MACE-MPA-0 (machine-learned potential) gives Au$_4$Ge$_3$ (space group R$\bar{3}$m, No. 166) (remark: doubtful: it includes the strain energy of another functional's geometry) a formation enthalpy of 0.12 eV atom⁻¹.
RPBE predicts that NaSrP (space group P-62m) (+1% biaxial strain in the (0001) plane) has an energy difference ΔE with respect to the unstrained lattice of 1.037 meV per atom and a mean in-plane stress (negative in compression) of 0.738 GPa.
DFT-PBEsol predicts that Hf$_3$WO$_8$ (space group C222, No. 21) (remark: doubtful: a missing or small moment may come from starting with too little spin, or none) has a D(E) averaged from about 0.4 eV below to about 0.4 eV above E$_F$ of 0.538 states/eV per atom.
DFT-PBEsol gives Ba$_2$SnTiO$_6$ (space group P4/mmm, No. 123) a volume of 13.3 A^3/atom.
DFT (LDA) gives cubic perovskite NaSbO$_3$ a D(E) averaged from about 0.2 eV below to about 0.2 eV above E$_F$ of 0.172 states/eV per atom.
DFT-PBEsol gives alpha-Li$_3$N (+0.5% isotropic strain within the (0001) plane) (remark: doubtful) an electron band mass of 0.31 m₀.
rev-vdW-DF2 predicts that Ge$_2$Sc$_2$Te$_5$ (space group P$\bar{3}$m1, No. 164) (+1.5% [0001] uniaxial strain, lateral dimensions fixed) has an energy difference ΔE with respect to the unstrained lattice of 0.878 meV per atom and a longitudinal stress in uniaxial tension (+) or compression (−) of 0.688 GPa.
LAK predicts that cubic LaAlO$_3$ (space group Pm$\bar{3}$m, No. 221) (+4.5% isotropic strain within the (111) plane) has a harmonic average of the effective mass of holes over crystal directions of 0.999 m₀, an energy difference ΔE with respect to the unstrained lattice of 59.07 meV per atom and a mean in-plane stress (negative in compression) of 18.27 GPa.
DFT-r2SCAN gives a two-dimensional crystal of CdSeMoO$_6$ (isotropic in-plane strain of +1.5%) an ionization energy of 8.86 eV.
DFT-r2SCAN predicts that tetragonal HfO$_2$ (remark: doubtful: it includes the strain energy of another functional's geometry) has an energy relative to the P21/c phase of 47.83 meV per atom.
DFT-PBE predicts that Ce$_3$HfO$_8$ (space group P4/mmm, No. 123) (remark: doubtful) has a harmonic average of the effective mass of holes over crystal directions of 1.520 m₀.
DFT-PBEsol gives TiFe (space group Pm$\bar{3}$m, No. 221) (+2.4% isotropic strain within the (001) plane) a Fermi velocity averaged over the Fermi surface of 4.217 10⁵ m/s, an energy difference ΔE with respect to the unstrained lattice of 20.54 meV per atom and a mean in-plane stress (negative in compression) of 10.57 GPa.
MACE-MPA-0 (machine-learned potential) predicts that HfTa$_2$WC$_4$ (space group R3m, No. 160) has a formation enthalpy of -0.57 eV atom⁻¹.
LDA (VWN) gives TiNbRuCo (space group P4mm, No. 99) a net magnetization of 0.27 μ_B/atom.
DFT-PBEsol predicts that β-AlNi has an elastic modulus C$_{44}$ of 129.1 GPa, a ν$_H$ of 0.305, a longitudinal acoustic velocity (polycrystalline average) of 6.769 km/s, a shear sound speed (polycrystalline) of 3.586 km/s and an elastic-constant Debye temperature T$_D$ of 525.3 K. As measured, AlNi (Pm-3m) has a C44 of 112.1 GPa (single crystal) and a Poisson's ratio of 0.318 (ultrasonic pulse-echo).
MACE-MPA-0 (machine-learned potential) gives IrRhCo$_8$ (space group P3m1, No. 156) ((0001) in-plane biaxial strain of +1.5%, no out-of-plane cell relaxation) an energy difference ΔE with respect to the unstrained lattice of 9.025 meV per atom and a mean in-plane stress (negative in compression) of 7.777 GPa.